Simulation summary

## AlTlBi2O6 [P4/mmm]
CHGNet 0.3.0 (machine-learned potential) results
minimum optical phonon frequency ω_min at the Γ point (imaginary modes negative): -307.0 cm⁻¹

## Cs2Ge2Cl3Br3 [Cm], +1.2% biaxial strain in the (001) plane
LDA results
lattice parameter a: 7.587 angstrom
b-axis length: 7.567 angstrom
unit-cell edge length c: 10.52 angstrom
volumetric mass density: 4.163 g/cm^3
average nearest-neighbor distance: 2.752 angstrom
shortest center-to-vertex distance in the Cs coordination polyhedron: 3.654 angstrom

## ordered Ge0.5SiSn0.5C [Imm2]
optB88-vdW results
remark: doubtful: it includes the strain energy of another functional's geometry
formation enthalpy: 0.3 eV atom⁻¹

## SnCSi [Cm]
PBEsol results
density of states N(E) averaged over approximately E_F ± 0.2 eV: 0.201 states/eV per atom

## ordered Sc2Se0.75Te0.25 [P3m1]
LDA results
average volume per atom: 22 Å3/atom

## Rb3VO3 [P21/c]
PBE+U results
net magnetization: 0.0 μB/atom

## ordered Hf0.5Zr0.5SnS4 [C2/m], +0.5% uniaxial strain along [010]
r²SCAN results
average volume per atom: 24 Å3/atom

## alpha-CsSO2F [Pnma], -2% biaxial strain in the (001) plane
WC results
harmonic mean of the directional hole effective masses: 9.335 m_e

## Mn6CBi4 [P63/mmc]
PBE results
net magnetization: 1.7 μB/atom

## calcite-type GaBO3, +2% biaxial strain in the (10-10) plane
r²SCAN results
unit-cell edge length c: 14.48 angstrom
volumetric mass density: 4.845 g/cm^3
average nearest-neighbor distance: 1.501 angstrom
shortest center-to-vertex distance in the Ga coordination polyhedron: 1.989 angstrom
maximum first-shell Ga–neighbour separation r_max: 2.046 angstrom
lattice strain Δd/d_0 of the (10-10) planes: -1.168 %
expt.: unstrained GaBO3 (R-3c): a = 4.566, c = 14.176 Å (100 K, diffraction)

## ReGdB4 [Pbam]
PBE+U results
largest local spin magnetic moment μ_spin: 6.860 Bohr magnetons

## Al3Ni3Zr2Y [Cm]
LDA results
remark: doubtful: it includes the strain energy of another functional's geometry
formation enthalpy: -0.6 eV atom⁻¹

## ordered GaP0.4As0.6 [R3m], -4.5% biaxial strain in the (0001) plane, other dimensions held
PBEsol results
conduction-band effective mass: 0.34 m_e

## Ni7Pt [C2/m]
PBEsol results
density of states N(E) averaged over approximately E_F ± 0.2 eV: 1.571 states/eV per atom
spin polarisation in the vicinity of the Fermi level: -75.33 %
largest local spin magnetic moment μ_spin: 0.733 Bohr magnetons

## Ta5N6 [P63/mcm]
LDA results
remark: doubtful: it includes the strain energy of another functional's geometry
formation enthalpy: -1.6 eV atom⁻¹

## Sn2ZnCuO6 [R3]
SevenNet-0 (machine-learned potential) results
C11: 224.5 GPa
C12: 150.8 GPa
C13: 99.60 GPa
C33: 180.0 GPa
C44: -19.69 GPa